DFT results

crystal  symmetry  case  functional  remark  highest-frequency Γ mode without LO–TO splitting [1/cm]  lab value
Rb4Li2BiSb  Amm2  +3% uniaxial strain along [001], other dimensions held  PET-OMat-S (machine-learned potential)  without LO-TO splitting  391  -
Mg₂SSe  P3m1  -  PBEsol  without LO-TO splitting  331  -
Na3ScP2O8  C2/m  -  r2SCAN  without LO-TO splitting  1180  -
Zn₂SSe  P4̄m2  pressure: 4.5 GPa  Stillinger-Weber (force field)  without LO-TO splitting  476  -
HfNbSi₂C₄  P3m1  -1.5% biaxial strain parallel to (0001)  r2SCAN  without LO-TO splitting  826  -
1T-SnSe2  P-3m1  +1.12% shear strain between [11-20] and [0001]  rVV10  doubtful: it relaxed to a cell whose proportions differ from the given one's by over 8%; without LO-TO splitting  221  -
Co2IrAl3  P4/mmm  -  HSE06  without LO-TO splitting  429  -
CdGePAs  I2₁2₁2₁  -  PBEsol  without LO-TO splitting  351  -
In2Al2PAs3  P-4m2  -  HSE06  without LO-TO splitting  377  -
intermetallic BaHgSn  P6̄m2  -  HSE06  without LO-TO splitting  138  -
SiGe₉  Cm  -  PBEsol  without LO-TO splitting  382  -
intermetallic Pd₂Fe₇  P3̄1m  in the Co₂Fe₇ lattice  PBEsol  doubtful: the cells may be in different spin or electronic states, so their differences needn't come from the stated change; without LO-TO splitting  379  -
intermetallic Ta₅V  Cmmm  -  HSE06  without LO-TO splitting  232  -
CsAcF₄ (cesium actinium fluoride)  P4/mmm  under uniaxial strain of +2% in the [001] direction  r2SCAN  without LO-TO splitting  345  -
CrVO4-type InVO₄  -  -  r2SCAN  without LO-TO splitting  949  highest zone-centre phonon 918 cm⁻¹ (Raman)
VSn₂S₃Se₃  R3  -  rVV10  without LO-TO splitting  348  -
Ca₄Po₃S  Pm3̄m  -  PBEsol  without LO-TO splitting  192  -
L12 Fe₃Ga  -  -2% biaxial strain parallel to (001)  PET-OMat-S (machine-learned potential)  without LO-TO splitting  290  -
intermetallic Hf₂MnFeRu₄  I4/mmm  -  PBEsol  without LO-TO splitting  244  -
CrB-type ScSi  Cmcm  -3% uniaxial strain along [010]  HISS  without LO-TO splitting  429  -
CaMgSi (calcium magnesium silicide)  Pnma  -  PBEsol  without LO-TO splitting  294  -
Pb3ZnSe2Te2  R3m  -  GFN1-xTB (tight binding)  without LO-TO splitting  179  -
Cd₅STe₄  R3m  uniaxial [11̄00] strain of +1.6%, laterally clamped  r2SCAN  without LO-TO splitting  264  -
CdHg₅Te₆ (cadmium mercury telluride)  P3m1  under uniaxial strain of +0.8% in the [0001] direction  PBEsol  without LO-TO splitting  147  -
Zr₂TaNbGe₂ (zirconium tantalum niobium germanide)  Immm  +1.5% biaxial strain parallel to (001)  HSE06  without LO-TO splitting  262  -
Ba₂AlNbO₆ (barium aluminum niobium oxide)  Fm3̄m  -  HSE06  without LO-TO splitting  781  -
L21 MnPd₂In  -  -  PBEsol  without LO-TO splitting  190  -
Na2ZnO2  I4/mmm  -  SevenNet-0 (machine-learned potential)  without LO-TO splitting  683  -
BiSc₂AlN₄ (bismuth scandium aluminum nitride)  Pmmm  -  HSE06  without LO-TO splitting  627  -
Li₂Hg₂PSb  R3m  -  LDA  without LO-TO splitting  327  -
intermetallic TiRuCoGa  F4̄3m  -  LDA  without LO-TO splitting  268  -
Cs₃SO₄Br  P4̄3m  -  SevenNet-0 (machine-learned potential)  without LO-TO splitting  975  -